Computed values

With PET-OMAD-S (machine-learned potential), we obtain for Hf$_{5}$Ga$_{2}$C$_{3}$ (R-3m, #166) (at 12 gigapascals) an average volume per atom of 14.2 Å^3/atom.
Calculations on MoFe$_{8}$ (I4/mmm, #139) with PET-OMat-S (machine-learned potential) yield an average volume per atom of 11.9 Å^3/atom.
When GeTe (Fm-3m) is measured, the volume is 27.27 Å³/atom (diffraction). Calculations on GeTe (Pnma, #62) with rVV10 yield an average volume per atom of 29.1 Å^3/atom.
With HSE06+D3(BJ), we obtain for HfTi$_{2}$S$_{6}$ (P-31m, #162) (-1% (0001) biaxial strain) an average volume per atom of 18.7 Å^3/atom.
Calculations on Cu4Si (I4/m) (+1.5% uniaxial strain along [001]) with r2SCAN yield an average volume per atom of 11.6 Å^3/atom.
Calculations on AuGaS$_{2}$ (I-42d, #122) with r2SCAN yield an average volume per atom of 21.1 Å^3/atom.
With SevenNet-l3i5 (machine-learned potential), we obtain for Ti$_{2}$GaS (R3m, #160) an average volume per atom of 16.1 Å^3/atom.
When TiPd3 (Pm-3m) is measured, the volume is 13.94 Å³/atom (diffraction). With rVV10, we obtain for L12 TiPd3 (Pm-3m) an average volume per atom of 15.4 Å^3/atom.
Calculations on TaCrC (P3m1) (+1.5% biaxial strain in the (11-20) plane) with PBEsol yield an average volume per atom of 11.9 Å^3/atom.
With AM05, we obtain for NiAuSn (I4/mmm, #139) an average volume per atom of 16.9 Å^3/atom.
With PET-MAD-S 1.6 (machine-learned potential), we obtain for InAlS$_{2}$ (C2/c, #15) an average volume per atom of 24.5 Å^3/atom.
With HSE06, we obtain for Cu$_{2}$NiSiO$_{4}$ (P2/m, #10) an average volume per atom of 10.1 Å^3/atom.
With HISS+SOC, we obtain for Sr$_{3}$Bi$_{2}$O$_{8}$ (R-3m, #166) an average volume per atom of 16.6 Å^3/atom.
Calculations on Ca$_{2}$C$_{4}$N$_{4}$Se$_{3}$S (P1, #1) with HSE06 yield an average volume per atom of 19.1 Å^3/atom.
With HSEsol, we obtain for InSn (I4$_{1}$/amd, #141) an average volume per atom of 25.9 Å^3/atom.
Calculations on LaCu2Ga3 (P6/mmm) with HSEsol yield an average volume per atom of 17.0 Å^3/atom.
Calculations on WMo2 (Cmcm) with PBEsol yield an average volume per atom of 15.4 Å^3/atom.
With PBEsol, we obtain for Ce$_{2}$O$_{2}$Se (P-3m1, #164) an average volume per atom of 18.6 Å^3/atom.
Experiment gives unstrained BN (F-43m) a volume of 5.91 Å³/atom (diffraction). Calculations on r-BN (+1% [11-20] uniaxial strain) with r2SCAN+rVV10 yield an average volume per atom of 8.8 Å^3/atom.
Experiment gives unstrained CrSi2 (P6422) a volume of 12.02 Å³/atom (diffraction). Calculations on CrSi$_{2}$ (Fddd, #70) (+1% (001) biaxial strain) with HSE06 yield an average volume per atom of 11.5 Å^3/atom.
With PET-OMAD-S+D3(BJ) (machine-learned potential), we obtain for Pb$_{2}$CdI$_{6}$ (P-31m, #162) an average volume per atom of 36.2 Å^3/atom.
In experiments on LuNiSb (F-43m), the volume is 20.04 Å³/atom (diffraction). With r2SCAN, we obtain for half-Heusler LuNiSb (F-43m) an average volume per atom of 20.1 Å^3/atom.
With r2SCAN, we obtain for SrMgO$_{2}$ (P4/nmm, #129) an average volume per atom of 13.7 Å^3/atom.
In experiments on SiC (F-43m), the volume is 10.35 Å³/atom (diffraction). With LDA, we obtain for zinc-blende SiC an average volume per atom of 10.3 Å^3/atom.
In the lab, unstrained Ru (P63/mmc) shows a volume of 13.57 Å³/atom (diffraction). With EAM (force field), we obtain for hcp Ru (P6$_{3}$/mmc, #194) (-1% [1-100] uniaxial strain) an average volume per atom of 13.5 Å^3/atom.
Calculations on Ga$_{4}$N$_{2}$PAs (Pmm2, #25) with PBEsol yield an average volume per atom of 15.9 Å^3/atom.
With PBEsol, we obtain for Ag2CaSnCl6 (R3) an average volume per atom of 25.5 Å^3/atom.
Calculations on TlGaCl$_{5}$F (P1, #1) with r2SCAN yield an average volume per atom of 22.4 Å^3/atom.
When unstrained InP (F-43m) is measured, the volume is 25.03 Å³/atom (diffraction). With Vashishta (force field), we obtain for WZ InP (-0.8% [11-20] uniaxial strain) an average volume per atom of 25.7 Å^3/atom.
In experiments on unstrained AlN (P63mc), the volume is 10.43 Å³/atom (diffraction). Calculations on AlN (R3m, #160) (-0.8% [0001] uniaxial strain) with r2SCAN yield an average volume per atom of 10.3 Å^3/atom.
With HISS, we obtain for CuGa$_{2}$AsS$_{2}$ (I-4m2, #119) an average volume per atom of 19.9 Å^3/atom.
With r2SCAN, we obtain for Ti2HfRh3 (P4/mmm) an average volume per atom of 15.5 Å^3/atom.